Simulation summary

compound & symmetry & case & method & remark & calculated band-gap energy [eV] & measured \\
\hline
nantokite (copper(I) chloride) & - & -1.5% biaxial strain in the (110) plane & hybrid DFT (HSE06) & - & 2.34 & unstrained CuCl (F-43m): band gap = 3.5 eV (direct) \\
ordered Si2.5Ge0.5C2 & P3m1 & at 4 GPa & GFN1-xTB (tight binding) & - & 0.00 & - \\
Ni3CoSi8 & Pmmm & -2% biaxial strain in the (001) plane & DFT (r2SCAN) & - & 0.00 & - \\
GeSi2 & P-3m1 & +1.2% uniaxial strain along [1-100] & GW (G0W0@PBE) & doubtful: the k-points may have missed a band edge, or a crossing of bands & 0.94 & - \\
ZrHfBa2O6 & P4/mmm & - & DFT (LDA) & - & 3.15 & - \\
8H-ZnS & P63mc & - & HSE06@PBE & - & 3.42 & band gap = 3.83 eV (8H) \\
TiFe2Co2Ni7 & P-4m2 & on the lattice of MnFe2Co2Ni7 & DFT (PBEsol) & - & 0.00 & - \\
SbAsTa2O8 & P1 & - & DFT (r2SCAN) & - & 2.77 & - \\
GeBi4Te7 & P-3m1 & - & DFT (r2SCAN) & - & 0.62 & band gap = 0.21 eV (powder, temperature dependence of resistivity in the intrinsic region) \\
LaBiAl2O6 & I-42m & - & HSE06@PBE & - & 3.92 & - \\
ordered CdTe0.75Se0.25 & P-43m & - & HSE06@PBE & - & 1.33 & - \\
LaYO3 (lanthanum yttrium oxide) & P3m1 & - & HSE06@PBE & - & 5.86 & - \\
Mn2P2O7 (manganese(II) pyrophosphate) & C2/m & started as C2/m & PBE0 & - & 5.34 & - \\
ordered Sn0.75Si0.25O2 & C2/m & - & hybrid DFT (HSE06) & - & 2.82 & - \\
SnHfS2Se2 & P2/m & +3% biaxial strain in the (100) plane & hybrid DFT (HSE06) & - & 0.00 & - \\
ordered Sn0.4Si0.6 & C2/m & - & HSE06@PBE & - & 0.73 & - \\